First-principles data

SevenNet-0 (machine-learned potential) run on K2AuInI6 (No. 123), at 2 GPa finished: volume = 39 Å³ per atom
PBEsol run on orthorhombic RuB2, -0.8% uniaxial strain along [100] finished: volume = 9 Å³ per atom; vs expt.: unstrained RuB2 (Pmmn): volume 8.97 Å³/atom (diffraction)
PET-OMAD-S (machine-learned potential) run on AgCuAl2 (No. 10), -2.4% biaxial strain in the (001) plane finished: volume = 14 Å³ per atom
PBEsol run on BiO2 (No. 136), +1.2% uniaxial strain along [001] finished: volume = 15 Å³ per atom; vs expt.: unstrained BiO2 (P21/m): volume 23.80 Å³/atom (298 K, diffraction)